DFT-PBEsol run on Ni3Au2Zn3 (P-4m2), uniaxial [001] strain of -1.5% finished: average volume per atom = 13.0 Å³ per atom
DFT-HSE06 run on CrCo2B4 (Immm) finished: average volume per atom = 7.4 Å³ per atom
DFT-PBEsol run on Sc8Ge4O (R-3m), pressure: 5 GPa finished: average volume per atom = 18.0 Å³ per atom
rev-vdW-DF2 run on InBiSb2S3Te3 (Cm), Cm-ordered, unlike-pair fraction 100% finished: average volume per atom = 29.0 Å³ per atom
DFT-PBEsol run on Ta5Mn2 (C2/m) finished: average volume per atom = 15.6 Å³ per atom
rVV10 run on MgCrMn2B4 (Pmmm) finished: average volume per atom = 9.1 Å³ per atom
PET-OMat-S (machine-learned potential) run on Ni2Pd4Cu3In3 (P3m1), at 3 GPa finished: average volume per atom = 14.8 Å³ per atom
PET-MAD-S 1.6 (machine-learned potential) run on MnP-type iridium monosilicide, uniaxial [010] strain of +3% finished: average volume per atom = 14.6 Å³ per atom [experimental value: unstrained IrSi (Pnma): volume 13.99 Å³/atom (diffraction)]
PET-MAD-S 1.6 (machine-learned potential) run on ordered Cd0.75Zn0.25S0.5Te0.5 (Pmm2) finished: average volume per atom = 28.3 Å³ per atom
DFT-HSE06 run on Hf3Pt2NiAl3 (P-62m) finished: average volume per atom = 16.8 Å³ per atom
DFT (LDA) run on K2HgF6 (Fm-3m) finished: average volume per atom = 14.4 Å³ per atom
AM05 run on YGaSn (P6/mmm) finished: average volume per atom = 22.9 Å³ per atom
DFT-r2SCAN run on Fe4Ni3 (I4/mmm), uniaxial [001] strain of -3.6% finished: average volume per atom = 11.2 Å³ per atom
DFT-PBEsol run on ordered Hf2Fe2CuRhAl0.5In1.5 (Fmm2), under biaxial strain of +1% in the (001) plane finished: average volume per atom = 15.2 Å³ per atom
MACE-MPA-0 (machine-learned potential) run on Y2S2Te (I4/mmm) finished: average volume per atom = 27.7 Å³ per atom
DFT (LDA) run on cyclohexasulfur (sulphur), pressure: 1 GPa finished: average volume per atom = 18.6 Å³ per atom [experimental value: S (R-3) at ambient pressure: volume 23.56 Å³/atom (183 K, diffraction)]
r²SCAN+D3(BJ) run on C24H16S2 (P21/c) (remark: doubtful: the cell isn't fully relaxed) finished: average volume per atom = 9.6 Å³ per atom [experimental value: volume 10.14 Å³/atom (293 K, diffraction)]
r²SCAN+rVV10 run on LuZrFeGe2 (C2/m) finished: average volume per atom = 17.4 Å³ per atom
SevenNet-l3i5 (machine-learned potential) run on TiNi5 (Cmmm), under biaxial strain of -1.5% in the (001) plane finished: average volume per atom = 11.3 Å³ per atom
PET-OMat-S (machine-learned potential) run on IrGe4 (P3121), under biaxial strain of -4.5% in the (0001) plane finished: average volume per atom = 16.9 Å³ per atom
HSE06+D3 run on CO2 (carbon dioxide) (Pbcn), pressure: 2 GPa finished: average volume per atom = 13.1 Å³ per atom [experimental value: CO2 (Pa-3) at ambient pressure: volume 14.82 Å³/atom (150 K, diffraction)]
DFT-PBEsol run on Li6PO5I (F-43m), under biaxial strain of +1% in the (001) plane finished: average volume per atom = 11.5 Å³ per atom
PET-MAD-S 1.6 (machine-learned potential) run on Nb5Ga6 (Cmmm) finished: average volume per atom = 16.5 Å³ per atom
DFT-HSE06 run on Ba3Al2In4 (C2/m), pressure: 1.5 GPa finished: average volume per atom = 31.1 Å³ per atom
DFT-r2SCAN run on PbTiS3 (Pm-3m) finished: average volume per atom = 21.6 Å³ per atom
MACE-MPA-0 (machine-learned potential) run on LiNbSe3 (R-3) finished: average volume per atom = 22.8 Å³ per atom
WC run on L10 AuCu, uniaxial [110] strain of +0.8% finished: average volume per atom = 14.5 Å³ per atom [experimental value: unstrained AuCu (P4/mmm): volume 14.39 Å³/atom (diffraction)]
CHGNet 0.3.0 (machine-learned potential) run on Fe2PtNi5 (Cmmm), under biaxial strain of +1.5% in the (001) plane finished: average volume per atom = 11.7 Å³ per atom
DFT-r2SCAN run on InSbSe2 (C2/m) finished: average volume per atom = 30.5 Å³ per atom
r²SCAN+rVV10 run on VTi3S4Te4 (P3m1) finished: average volume per atom = 23.4 Å³ per atom
DFT-r2SCAN run on Nb2Co7 (C2/m), pressure: 15 GPa (remark: doubtful) finished: average volume per atom = 11.5 Å³ per atom
r²SCAN+D3(BJ) run on CS2 (carbon disulphide) (Pbcn) finished: average volume per atom = 26.1 Å³ per atom